Computed values

At the r²SCAN level, Ca5Ga2As4 (Cmce) shows a theoretical density of 3.280 g cm⁻³, a mean nearest-neighbour (NN) spacing of 2.699 Å, a unit-cell parameter a of 5.748 Å, a cell parameter along the b axis of 13.43 Å, a c lattice constant of 16.77 Å and an average As-site bond length (first coordination sphere) of 2.570 Å.
At the r²SCAN level, Mo3GaC2 (P63/mmc) (on the lattice of Nb3GaC2) shows a mean nearest-neighbour (NN) spacing of 2.271 Å and an average Mo-site bond length (first coordination sphere) of 2.176 Å.
At the GGA-PBEsol level, Fe$_{2}$CoPt$_{2}$Ni$_{3}$ (#47) (-1.5% uniaxial strain along [100]) shows a mean atomic volume of 12 A^3/atom.
According to r²SCAN, Re$_{3}$Pt$_{12}$Cu (#123) (+3% shear strain between [001] and [100]) has a mean nearest-neighbour (NN) spacing of 2.710 Å, a minimum distance from Pt to its nearest neighbors of 2.680 Å and a longest Pt–neighbour distance in the first coordination sphere of 2.880 Å.
At the HSE level, LiZn$_{2}$GaS$_{4}$ (#121) shows a mean atomic volume of 20 A^3/atom.
At the r²SCAN level, Ba$_{2}$PtCu (#38) shows a longitudinal wave velocity of the polycrystalline aggregate of 2.621 km s⁻¹, a shear sound speed (polycrystalline) of 1.424 km s⁻¹ and a Debye characteristic temperature from elastic data of 151.0 K.
At the PET-OMat-S (machine-learned potential) level, Mn$_{2}$Co$_{3}$Al (#65) (-0.5% uniaxial strain along [001]) shows a ΔE vs. the undeformed cell of 0.139 meV per atom and a stress along the uniaxial loading direction (positive for tension) of -0.791 GPa.
According to r²SCAN, rock-salt YSe (Fm-3m) has a near-Fermi-level density of states (DOS, window half-width ≈ 0.2 eV) of 0.484 states/eV per atom and an average band velocity magnitude at E$_{F}$ of 8.772 10⁵ m/s.
At the GGA-PBEsol level, Ca$_{2}$In (#139) shows a mean atomic volume of 32 A^3/atom. In experiments on Ca2In (Pnma), the volume is 32.53 Å³/atom (diffraction).
According to PET-OMAD-S (machine-learned potential), K$_{4}$Au$_{2}$PBi (#38) (+1% uniaxial strain along [100]) has a mean atomic volume of 31 A^3/atom.
According to r²SCAN, ordered W$_{1.5}$Mo$_{0.5}$Si (#42) (+1% uniaxial strain along [100]) has a unit-cell parameter a of 4.952 Å, a cell parameter along the b axis of 8.383 Å, a c lattice constant of 8.389 Å, a theoretical density of 13.42 g cm⁻³, a mean nearest-neighbour (NN) spacing of 2.524 Å and a minimum distance from W to its nearest neighbors of 2.549 Å.
According to r2SCAN-L, CoPd5 (Cmmm) (spins up-up-down) has a magnetic moment of 0.2 μ_B/atom.